nickel thiophosphate (NiPS3) (C2/m, #12), (11-2)-oriented surface, S termination above S, Ni, P and S, from the bulk band edges; r2SCAN+rVV10; ionization energy: 6.2 eV; vs expt.: NiPS3 (C2/m): ionisation energy = 6.2 eV (UV photoelectron spectroscopy)